First-principles data

| Compound | Symmetry | System | Functional | Remark | Result | lab value |
|---|---|---|---|---|---|---|
| LaRh2Si2 | I4/mmm | - | phonons alone in r2SCAN, at 300 K | - | electron λ_mfp (300 K, r2SCAN, any SOC correction applied) 8.1 nm; phonon-limited electrical resistivity at room temperature (r2SCAN, including any spin-orbit correction) 23.98 uOhm cm | - |
| GaCaGeH | P3m1, trigonal | - | r2SCAN+rVV10 | - | highest principal lattice thermal conductivity (LTC) at room temperature from an r2SCAN phonon BTE calculation 6.90 W m-1 K-1 | - |
| Zn2TeS | I-42d, tetragonal | temperature: 300, bands: hse06, carriers: electrons, doping: 19 | AMSET without the carriers' screening of phonons (r2SCAN's bands fitted to HSE06's, with spin-orbit coupling) | - | Seebeck coefficient calculated with AMSET at room temperature and an electron concentration of 10¹⁹ cm⁻³ -97 μV K⁻¹; (S²σ)_max (n-type, T = 300 K, AMSET) 3.1 μW/(cm K²); AMSET-calculated best-axis power factor (PF) at room temperature, maximized over electron concentration 3.1 μW/(cm K²); AMSET n-type PF_best/PF_worst at room temperature and the optimal doping for the best axis 1.0; ZT at optimal n-type doping (T = 300 K, assumed κL) 0.08 | - |
| chalcopyrite GaAgSe2 | I-42d, tetragonal | - | r2SCAN+rVV10 with the gap of HSE06, with independent particles | - | largest principal value of the long-wavelength refractive index n∞ 2.70; oscillator energy in the single-oscillator model of refractive index dispersion 4.5 eV | - |
| MoF3 | R-3c, rhombohedral | - | HSE06 with independent particles | - | constringence from HSE06 hybrid-functional bands 37.7; electronic dielectric constant ε∞ (HSE06, IPA) 2.58; α at 193 nm based on the HSE06 electronic structure 6.374 per μm | - |
| CdMgSe2 | Pna2_1, orthorhombic | - | HSEsol | - | calculated direct band gap 2.54 eV; calculated band gap in the presence of spin-orbit coupling 2.40 eV; density ρ 4.55 g/cm^3; ΔE vs. competing phases 14 meV per atom | - |
| RuCs2O4 | Pnma, orthorhombic | gap: HSE06, wavelength: 589, thickness: 200 | DFT-r2SCAN | - | calculated EP at the smallest direct gap 0.01 eV | - |
| FeSbO4 | Cmmm, orthorhombic | - | r2SCAN+U | without scattering by spins | κL along a at room temperature (BTE, r2SCAN+U) 27.38 W m-1 K-1; lattice thermal conductivity along the b axis at room temperature (BTE, r2SCAN+U) 18.63 W m-1 K-1; κL along c at room temperature (r2SCAN+U, phonon BTE) 42.26 W m-1 K-1; lattice thermal conductivity along the most conductive direction at room temperature (BTE, r2SCAN+U) 42.26 W m-1 K-1; directionally averaged isotopically pure lattice thermal conductivity κ_lat at room temperature from the Boltzmann transport equation with r²SCAN+U 29.64 W m-1 K-1 | - |
| ZnCN2 (102) | P4_2/mmc, tetragonal | - | DFT-r2SCAN | - | surface energy γ 0.48 J/m2 | - |
| PtAgO2 | P2/m, monoclinic | - | evGW0 from r2SCAN | - | minimum direct band gap (evGW0) 1.84 eV | - |
| V3Ta2Ge (10-10) | P6_3/mmc, hexagonal | - | DFT-r2SCAN | - | work function 4.41 eV | - |
| Ni2Hf3Si3 | Cmcm, orthorhombic | - | r2SCAN, at 300 K with vibrations | - | r2SCAN volume at room temperature including vibrational effects 15.19 Å3/atom | volume 15.35 Å³/atom (diffraction) |